{"formula": "monoclinic ZrO2", "sg": "P21/c", "case": "+0.8% biaxial strain in the (010) plane", "xc": "PBE0@PBE", "theoretical smallest valence-to-conduction band gap at the same k-point [eV]": 6.399, "measured": "unstrained ZrO2 (monoclinic, P21/c): smallest direct gap 5.3 eV (electron energy loss spectroscopy)"}
{"formula": "Ir5B4", "sg": "P6_3/mmc, hexagonal", "case": "+3% biaxial strain in the (0001) plane", "xc": "PBEsol", "lattice parameter a [Å]": 3.614, "lattice parameter c [Å]": 17.79, "volumetric mass density [g/cm^3]": 16.58, "mean nearest-neighbour (NN) spacing [Å]": 2.137, "min. B–1NN distance [Å]": 2.024, "maximum distance from B to its first-shell neighbors [Å]": 2.459}
{"formula": "Ba2LaCu2TlO7", "sg": "Pmm2, orthorhombic", "xc": "r2SCAN", "remark": "doubtful", "average DOS within approximately ±0.4 eV of the Fermi level [states/eV per atom]": 0.132}
{"formula": "MoRu2", "sg": "Fd-3m, cubic", "xc": "PBE", "average volume per atom [Å³ per atom]": 15}
{"formula": "WS2", "sg": "P63/mmc", "case": "+2.4% biaxial strain in the (0001) plane, other dimensions held", "xc": "PBE+D3(BJ)", "E(ε) − E(0) [meV atom⁻¹]": 17.86, "average in-plane stress (σ_xx + σ_yy)/2 (tensile > 0) [GPa]": 6.685}
{"formula": "CsCl-type RbI", "sg": "Pm-3m", "case": "at 1 GPa", "xc": "B3LYP", "theoretical bandgap energy [eV]": 4.9, "measured": "RbI (rock salt, Fm-3m) at ambient pressure: band gap 6.3 eV (mostly low-temperature values)"}
{"formula": "YScSi2O7", "sg": "C2, monoclinic", "xc": "PBEsol", "average volume per atom [Å³ per atom]": 12}
{"formula": "L12 ScPt3", "sg": "Pm-3m", "xc": "PBEsol", "lattice parameter a [Å]": 3.953, "volumetric mass density [g/cm^3]": 16.94, "mean nearest-neighbour (NN) spacing [Å]": 2.795, "measured": "a = 3.958 Å (ordered Cu3Au type)"}
{"formula": "LaAl2GaO6", "sg": "R3, rhombohedral", "xc": "PBEsol", "lowest Γ-point phonon frequency excluding acoustic modes (imaginary reported as negative) [cm^-1]": 128.8}
{"formula": "L12 MgAg3", "xc": "optB88-vdW", "remark": "without LO-TO splitting", "highest phonon wavenumber at q = 0 (without LO–TO splitting) [cm^-1]": 208}
{"formula": "CsCNS", "sg": "Pnma, orthorhombic", "xc": "HSE06@PBE", "theoretical smallest valence-to-conduction band gap at the same k-point [eV]": 5.390}
{"formula": "Ta3TiSi8", "sg": "C222, orthorhombic", "case": "-2.4% uniaxial strain along [010]", "xc": "LAK", "theoretical bandgap energy [eV]": 0.0}
{"formula": "TaWSSe3", "sg": "P3m1, trigonal", "case": "+0.75% biaxial strain in the (0001) plane", "xc": "optB88-vdW", "average volume per atom [Å³ per atom]": 22}
{"formula": "BST50", "sg": "P4/mmm, tetragonal", "case": "on the lattice of BaSrZr2O6", "xc": "PBEsol", "mean nearest-neighbour (NN) spacing [Å]": 2.235, "⟨d⟩ from the Ti site to its 6 NNs [Å]": 2.081}
{"formula": "gamma-titanium monohydride", "sg": "P4_2/mmc, tetragonal", "case": "+1.2% biaxial strain in the (001) plane", "xc": "WC", "lowest Γ-point phonon frequency excluding acoustic modes (imaginary reported as negative) [cm^-1]": 193.1}
{"formula": "MgAl2HfO6", "sg": "P4/mmm", "xc": "LAK", "theoretical bandgap energy [eV]": 2.9}